| Compound | Symmetry | System | Functional | Remark | Result | measured |
|---|---|---|---|---|---|---|
| Ba$_3$S$_6$Sc$_2$ | I4/mmm | - | PBE | - | average electron effective mass 1.00 m₀ | - |
| ordered Sn$_{0.25}$Ge$_{0.75}$S | Cm | - | PBE | doubtful: it includes the strain energy of another functional's geometry | formation energy per atom -0.3 eV per atom | - |
| Heusler MgNi$_2$Sn | - | - | PET-OMat-S (machine-learned potential) | - | isotropic shear modulus μ (Hill approximation) 46.39 GPa; E$_{VRH}$ 122.4 GPa; elastic stiffness constant C$_{11}$ 141.0 GPa; elastic stiffness constant C$_{12}$ 98.28 GPa; elastic stiffness constant C$_{44}$ 77.44 GPa; ν (Hill average) 0.319 | - |
| BaO$_6$SrTi$_2$ | P4/mmm | -1.5% biaxial strain in the (001) plane | PBEsol | - | E(ε) − E(0) 7.110 meV per atom; average in-plane stress (σ$_{xx}$ + σ$_{yy}$)/2 (tensile > 0) -6.068 GPa | - |
| Mo3ReS8 | Pmm2, #25 | - | GFN1-xTB (tight binding) | doubtful: it relaxed to a cell whose proportions differ from the given one's by over 8%; without LO-TO splitting | ω$_{max}$(Γ) 402 cm⁻¹ | - |
| BiSe$_4$V | P3m1 | - | revPBE | - | calculated energy gap 0.0 eV | - |
| In3Ga4AlAs8 | Pm | - | PET-OMat-S (machine-learned potential) | - | bulk modulus 55 GPa | - |
| Hg$_2$Te$_3$Zn | C2 | -1% biaxial strain in the (100) plane | PBE | - | average in-plane stress (σ$_{xx}$ + σ$_{yy}$)/2 (tensile > 0) -0.360 GPa | - |
| Mo | P6/mmm | - | PBEsol | without LO-TO splitting | ω$_{max}$(Γ) 202 cm⁻¹ | - |
| NiRu$_2$Si$_6$ | Immm | - | LDA | - | crystallographic density D$_x$ 5.736 g/cc; ⟨d$_{NN}$⟩ 2.318 Å; unit-cell edge length a 3.806 Å; unit-cell parameter b 5.940 Å; lattice constant c 11.00 Å; average distance from the Ru site to its 8 nearest neighbors 2.446 Å | - |
| GaMgO$_4$Sc | R3m | -0.5% uniaxial strain along [0001] | PBEsol | - | average volume per atom 11 Å3/atom | - |
| BaO$_6$PbZr$_2$ | Pmm2 | +3% biaxial strain in the (001) plane | vdW-DF | doubtful | harmonic mean of the directional hole effective masses 1.681 m₀ | - |
| SrPbSn2O6 | Amm2 | - | PBE0 | - | calculated direct gap E$_g$,dir 4.231 eV | - |
| Zr2InC MAX phase | P63/mmc | +1% biaxial strain in the (0001) plane | r2SCAN | - | unit-cell edge length a 3.395 Å; lattice constant c 14.97 Å; crystallographic density D$_x$ 6.874 g/cc; ⟨d$_{NN}$⟩ 2.532 Å; shortest In–neighbor distance in the first coordination shell 3.187 Å; largest In–ligand distance in the first coordination shell 3.395 Å | unstrained Zr2InC (MAX phase, P63/mmc): a = 3.34, c = 14.91 Å; unstrained Zr2InC (P63/mmc): density = 7.1 g/cm³ |
| W3MoSi8 | C2/m | at 2.5 GPa | PET-OMat-S (machine-learned potential) | - | average volume per atom 13 Å3/atom | - |
| InAlPAs | Pmm2 | -4.5% biaxial strain in the (001) plane, other dimensions held | PBEsol | without LO-TO splitting | ω$_{max}$(Γ) 460 cm⁻¹ | - |
| As$_2$CoNi | P-3m1 | -1.6% uniaxial strain along [11-20] | PBE | - | lowest zone-center optical phonon frequency (negative if imaginary) 112.9 cm⁻¹ | - |
| ordered In$_{0.75}$Al$_{0.25}$P | R3m | +2% biaxial strain in the (0001) plane, other dimensions held | PBEsol | doubtful | static k value 14 | - |
| O$_2$Si | Ima2 | - | PBEsol | - | isotropic shear modulus μ (Hill approximation) 18.39 GPa; E$_{VRH}$ 44.74 GPa; ν (Hill average) 0.216; v$_L$ (polycrystal) 5.273 km s⁻¹; transverse elastic wave velocity in the polycrystal 3.173 km s⁻¹ | O2Si (P3121): shear modulus = 44.3 GPa (295 K, Voigt-Reuss-Hill average of measured elastic constants); O2Si (amorphous): Young's modulus = 70 GPa (293 K), Poisson's ratio = 0.17 (glass), transverse speed of sound = 3.75 km/s (approximate); O2Si (quartz, P3121): longitudinal speed of sound = 5970 m/s (mean over crystal orientations) |
| Pb2Si3C3Sn2 | R3m | - | rev-vdW-DF2 | - | average volume per atom 19 Å3/atom | - |
| fcc Co | - | - | PBEsol | - | average volume per atom 11 Å3/atom | volume = 11.13 Å³/atom (diffraction) |
| Cu$_5$Ni$_2$ | R-3m | -1.2% biaxial strain in the (0001) plane | LDA | - | strain perpendicular to the (0001) plane 0.863 % | - |
| L12 Au$_3$Pd | Pm-3m | - | PBE | - | elastic stiffness constant C$_{44}$ 32.37 GPa; ν (Hill average) 0.431; v$_L$ (polycrystal) 3.240 km s⁻¹; transverse elastic wave velocity in the polycrystal 1.129 km s⁻¹; Debye temperature Θ$_D$ from the average sound velocity 148.0 K | - |
| Ir2TlGe2 | P-3m1 | on the lattice of Ir2TlSi2 | optB86b-vdW | - | electronic density of states at the Fermi level N(E$_F$) 0.236 states/eV per atom | - |
| Y2TlP3 | P-6m2 | - | PBEsol | - | unit-cell edge length a 3.939 Å; lattice constant c 10.07 Å; crystallographic density D$_x$ 5.828 g/cc; ⟨d$_{NN}$⟩ 2.801 Å | - |
| C$_2$MoTa | C2/m | - | PBE | - | formation energy per atom -0.3 eV per atom | - |
| O$_5$TaV | Pmn2$_1$ | +1.6% biaxial strain in the (010) plane, other dimensions held | PBE | - | ⟨d$_{NN}$⟩ 1.799 Å; shortest O–neighbor distance in the first coordination shell 1.601 Å; largest O–ligand distance in the first coordination shell 2.168 Å | - |
| ZrTaSi4 | F222 | - | PBE+rVV10L | - | average DOS within approximately ±0.2 eV of the Fermi level 0.219 states/eV per atom | - |
| Al$_2$BrP | R-3m | at 0.5 GPa | LDA | - | average DOS within approximately ±0.2 eV of the Fermi level 0.433 states/eV per atom | - |
| ZrMoSi | P-62m | - | AM05 | doubtful: it includes the strain energy of another functional's geometry | formation energy per atom -0.7 eV per atom | - |
| HfW | Pm-3m | +1.6% biaxial strain in the (110) plane | PBEsol | - | crystallographic density D$_x$ 16.59 g/cc; ⟨d$_{NN}$⟩ 2.836 Å; shortest Hf–neighbor distance in the first coordination shell 2.836 Å; largest Hf–ligand distance in the first coordination shell 2.899 Å; strain perpendicular to the (110) plane -1.731 % | - |
| HfTi3N4 | P4/mmm | - | PBE | - | unit-cell edge length a 3.075 Å; lattice constant c 8.657 Å; crystallographic density D$_x$ 7.669 g/cc; ⟨d$_{NN}$⟩ 2.106 Å; shortest Hf–neighbor distance in the first coordination shell 2.174 Å; largest Hf–ligand distance in the first coordination shell 2.208 Å | - |